Computed values

crystal  symmetry  system  functional  result  experiment
ordered Mg0.5Zn0.5Se  R-3m  -  r²SCAN  unit-cell edge length a 3.817 angstrom; lattice constant c 18.67 angstrom; ρ 5.237 g cm⁻³; avg. NN distance r_NN 2.684 angstrom; d_min(Zn–first shell) 2.669 angstrom; maximum first-shell bond length around zinc 2.669 angstrom  -
barium gold oxide (BaAu2O4)  I41/a  -  r²SCAN  unit-cell edge length a 6.473 angstrom; lattice constant c 10.27 angstrom; ρ 9.189 g cm⁻³; avg. NN distance r_NN 2.114 angstrom  a = 6.43, c = 10.251 Å (diffraction)
cesium silver arsenide (Cs2AgAs)  Cmcm  -  r²SCAN  unit-cell edge length a 11.18 angstrom; b-axis lattice constant 8.186 angstrom; lattice constant c 6.465 angstrom; ρ 5.036 g cm⁻³; avg. NN distance r_NN 3.154 angstrom; d_min(Ag–first shell) 2.541 angstrom  -
LaPdGa2Si  Imm2  -  r²SCAN  unit-cell edge length a 4.223 angstrom; b-axis lattice constant 4.246 angstrom; lattice constant c 10.59 angstrom; ρ 7.221 g cm⁻³; avg. NN distance r_NN 2.646 angstrom  -
TiIrPt2 intermetallic  P4/mmm  -  r²SCAN  unit-cell edge length a 3.861 angstrom; lattice constant c 3.953 angstrom; ρ 17.76 g cm⁻³; avg. NN distance r_NN 2.730 angstrom  -
C1 Mo1 N2 Ta2  Pm  -  r²SCAN  unit-cell edge length a 5.167 angstrom; b-axis lattice constant 2.887 angstrom; lattice constant c 5.224 angstrom; ρ 12.18 g cm⁻³; avg. NN distance r_NN 2.069 angstrom; lattice angle β of the conventional cell 119.4 degrees  -
Rh4GaAl3  P4/mmm  -  r²SCAN  unit-cell edge length a 4.218 angstrom; lattice constant c 5.968 angstrom; ρ 8.792 g cm⁻³; avg. NN distance r_NN 2.582 angstrom  -
hafnium tin sulfide (HfSnS4)  P2/m  -  r2SCAN+D3(BJ)  unit-cell edge length a 5.927 angstrom; b-axis lattice constant 3.635 angstrom; lattice constant c 6.375 angstrom; ρ 5.145 g cm⁻³; avg. NN distance r_NN 2.544 angstrom; Hf–neighbour distance averaged over the 6 closest atoms 2.555 angstrom  -
Ga1 In2 P2 Sb1  P1  -  r²SCAN  unit-cell edge length a 4.197 angstrom; b-axis lattice constant 5.975 angstrom; lattice constant c 7.303 angstrom; ρ 5.040 g cm⁻³; avg. NN distance r_NN 2.491 angstrom; P–neighbour distance averaged over the 4 closest atoms 2.513 angstrom  -
ordered In0.5Al0.5N  R3m  +0.8% biaxial strain in the (10-10) plane  r²SCAN  unit-cell edge length a 3.294 angstrom; lattice constant c 16.56 angstrom; ρ 5.401 g cm⁻³; avg. NN distance r_NN 1.954 angstrom; d_min(N–first shell) 1.863 angstrom; maximum first-shell bond length around nitrogen 2.194 angstrom  -
lead cadmium tin sulfide (Pb3CdSnS5)  R3m  -1% uniaxial strain along [0001]  HSE06  unit-cell edge length a 4.137 angstrom; lattice constant c 50.02 angstrom; ρ 6.805 g cm⁻³; avg. NN distance r_NN 2.888 angstrom; d_min(Sn–first shell) 2.895 angstrom; maximum first-shell bond length around tin 2.905 angstrom  -
HfPd2 intermetallic  Fmmm  -  r²SCAN  unit-cell edge length a 4.816 angstrom; b-axis lattice constant 4.820 angstrom; lattice constant c 8.703 angstrom; ρ 12.87 g cm⁻³; avg. NN distance r_NN 2.787 angstrom; Hf–neighbour distance averaged over the 10 closest atoms 2.820 angstrom  -
scandium gallium aluminum nitride (ScGaAlN3)  I4mm  at 7.5 GPa  r²SCAN  unit-cell edge length a 3.023 angstrom; lattice constant c 12.53 angstrom; ρ 5.327 g cm⁻³; avg. NN distance r_NN 2.014 angstrom; d_min(Al–first shell) 1.963 angstrom; maximum first-shell bond length around aluminum 2.138 angstrom  -
Pb1 S1 Se1 Sn1  P2/m  -1.6% biaxial strain in the (010) plane  r²SCAN  unit-cell edge length a 7.231 angstrom; b-axis lattice constant 4.300 angstrom; lattice constant c 7.233 angstrom; ρ 6.844 g cm⁻³; avg. NN distance r_NN 2.936 angstrom; d_min(S–first shell) 2.918 angstrom  -
hcp Ni  -  -  r²SCAN  unit-cell edge length a 2.448 angstrom; lattice constant c 4.066 angstrom; ρ 9.236 g cm⁻³; avg. NN distance r_NN 2.448 angstrom  a = 2.495, c = 4.048 Å (hcp, 298 K); Ni (Fm-3m): density = 8.8 g/cm³
LaScO3  P21/m  -  r²SCAN  unit-cell edge length a 6.135 angstrom; b-axis lattice constant 4.017 angstrom; lattice constant c 6.730 angstrom; ρ 4.838 g cm⁻³; avg. NN distance r_NN 2.091 angstrom; lattice angle β of the conventional cell 106.4 degrees  LaScO3 (perovskite, Pnma): density = 5.786 g/cm³ (from unit-cell volume)
scandium indium sulfide (Sc2In2S)  R-3m  -1% uniaxial strain along [11-20]  r²SCAN  unit-cell edge length a 3.528 angstrom; lattice constant c 31.49 angstrom; ρ 5.193 g cm⁻³; avg. NN distance r_NN 2.643 angstrom; d_min(Sc–first shell) 2.525 angstrom; maximum first-shell bond length around scandium 2.531 angstrom  -
beryllium cadmium zinc telluride (BeCd2ZnTe4)  R3m  +1% biaxial strain in the (0001) plane  HSE06  unit-cell edge length a 4.435 angstrom; lattice constant c 43.38 angstrom; ρ 5.458 g cm⁻³; avg. NN distance r_NN 2.633 angstrom; d_min(Be–first shell) 2.419 angstrom; maximum first-shell bond length around beryllium 2.650 angstrom  -
strontium silver germanide (SrAgGe3)  I4mm  -  r²SCAN  unit-cell edge length a 4.567 angstrom; lattice constant c 10.53 angstrom; ρ 6.253 g cm⁻³; avg. NN distance r_NN 2.772 angstrom  -
BaSrMgMoO6  F-43m  at 10 GPa  r²SCAN  unit-cell edge length a 7.838 angstrom; ρ 6.086 g cm⁻³; avg. NN distance r_NN 2.086 angstrom; d_min(Mo–first shell) 1.900 angstrom; maximum first-shell bond length around molybdenum 1.900 angstrom; volumetric strain -6.031 %  -
ordered BaSe0.75Te0.25  I4/mmm  +1% uniaxial strain along [110]  r²SCAN  unit-cell edge length a 6.785 angstrom; lattice constant c 13.48 angstrom; ρ 4.891 g cm⁻³; avg. NN distance r_NN 3.331 angstrom; d_min(Ba–first shell) 3.258 angstrom; maximum first-shell bond length around barium 3.483 angstrom  -
CdZn3W4O16  P2  -  r²SCAN  unit-cell edge length a 6.816 angstrom; b-axis lattice constant 5.783 angstrom; lattice constant c 6.925 angstrom; ρ 7.914 g cm⁻³; avg. NN distance r_NN 1.874 angstrom; lattice angle β of the conventional cell 92.40 degrees  -
titanium ruthenium iron germanide (TiRuFeGe)  F-43m  -  HSE06  unit-cell edge length a 5.891 angstrom; ρ 9.013 g cm⁻³; avg. NN distance r_NN 2.551 angstrom; d_min(Ge–first shell) 2.551 angstrom; maximum first-shell bond length around germanium 2.551 angstrom  -
tungsten titanium vanadium carbide (WTi2VC4)  R3m  -  r²SCAN  unit-cell edge length a 3.033 angstrom; lattice constant c 29.75 angstrom; ρ 7.959 g cm⁻³; avg. NN distance r_NN 2.136 angstrom  -